DFT results

At the EAM (force field) level, W₃Re (space group Immm, No. 71) (uniaxial strain ∥ [010]: -1.6%) shows a strain energy of 5.663 meV per atom and a stress along the uniaxial loading direction (positive for tension) of -7.789 GPa.
At the DFT-PBEsol level, Sc₂InAlN₄ (space group I4̄m2, No. 119) (+1.6% biaxial (100) strain at constant perpendicular cell length) (remark: without LO-TO splitting) shows a highest phonon wavenumber at q = 0 (without LO–TO splitting) of 565 cm⁻¹.
At the DFT (LDA) level, S (space group P3₁21, No. 152) shows an elastic stiffness constant C33 of 135.0 GPa, an elastic stiffness constant C44 of 21.96 GPa, a polycrystalline Poisson's ratio ν (Hill average) of 0.288, a polycrystalline longitudinal sound velocity of 3.877 km s⁻¹, a polycrystalline transverse sound velocity of 2.114 km s⁻¹ and a ΘD (elastic) of 253.5 K. Experiment gives S (Fddd) a Debye temperature of 187.5 K (single crystal, from elastic constants, ultrasonic wave velocities). Experiment gives S (amorphous, glassy) a Poisson's ratio of 0.379 (273 K).
At the GFN1-xTB (tight binding) level, HfTi3S8 (space group Cm) (remark: doubtful: it relaxed to a cell whose proportions differ from the given one's by over 8%) shows an electron band mass of 2.89 m_0.
At the DFT (LDA) level, SrFeO2 (space group P4/mmm) (spins alternating (001) planes) shows a magnetic moment of 0.0 μ_B/atom.
According to DFT-r2SCAN, B1 InSb has an elastic stiffness constant C44 of 10.15 GPa.
According to DFT (LDA), LuYO₃ (space group P3m1, No. 156) has a mean atomic volume of 12 Å^3/atom.
At the r2SCAN+D4 level, Sb₂S₃ (space group R3̄m, No. 166) ((0001) in-plane biaxial strain of -0.75%) shows a calculated direct band gap of 0.606 eV. When unstrained Sb2S3 (Pnma) is measured, the smallest direct gap is 1.72 eV (single crystal, direct, optical absorption).
According to RPBE, Ta₂MoVC₄ (space group C2/m, No. 12) ((001) in-plane biaxial strain of +1%) has an electronic density of states near the Fermi level (within about 0.2 eV) of 0.403 states/eV per atom.
At the DFT-PBEsol level, TiSi3O8 (space group P-6m2) (P-6m2 order with 50% unlike pairs) shows a mean atomic volume of 19 Å^3/atom.
According to PET-OMat-S (machine-learned potential), rock-salt ScN (+3% biaxial (001) strain at constant perpendicular cell length) has a strain energy of 27.92 meV per atom and a ⟨σ∥⟩ (tension positive) of 11.93 GPa.
According to DFT (LDA), InGa2Al2As5 (space group Imm2) (remark: doubtful: the gap is so narrow that the bands may be inverted) has an electron band mass of 0.02 m_0.